Computed values

* lithium aluminate in P4₁2₁2: SCAN longitudinal speed of sound 8.16 km/s, transverse speed of sound 4.54 km/s, Debye temperature 687 K; vs measured: LiAlO2 (phase not stated): Debye temperature 676 K (calorimetric, low-temperature heat capacity)
* YMnO3 in P63cm, on the r2SCAN+U structure: HSE06 computed band gap 2.59 eV; vs measured: optical gap 1.28 eV (hexagonal, single crystal, 298 K, absorption edge)
* hcp cadmium in P6₃/mmc: revTPSS, Reuss's bound, as under hydrostatic pressure bulk modulus 56 GPa; vs measured: bulk modulus 46.7 GPa (hcp)
* Ba4Ge3S9Cl2 in P63: rev-vdW-DF2 volume 27.8 Å³/atom; vs measured: volume 27.96 Å³/atom (293 K, diffraction)
* rubidium metaborate in R3̄c: r2SCAN formation energy -2.43 eV/atom; vs measured: formation enthalpy -971 kJ/mol (298 K)
* potassium trihydrogen selenite in Pbcn: revTPSS lattice constant a 16.687 Å, lattice constant b 6.527 Å, lattice constant c 6.497 Å
* crednerite (CuMnO₂): LAK bulk modulus 118 GPa; vs measured: bulk modulus 116 GPa (monoclinic distorted delafossite, powder, synchrotron XRD in diamond anvil cell)
* rhombohedral TiF3 in R-3c: LDA (remark: in its own antiferromagnetic order) net magnetic moment 0.00 μB/atom